Within GFN1-xTB (tight binding), wurtzite gallium(III) nitride (space group P6₃mc) (+3% (101̄0) biaxial strain) is found to have a volume of 13.5 Å³ per atom. In the lab, unstrained GaN (P63mc) shows a volume of 11.52 Å³/atom (diffraction).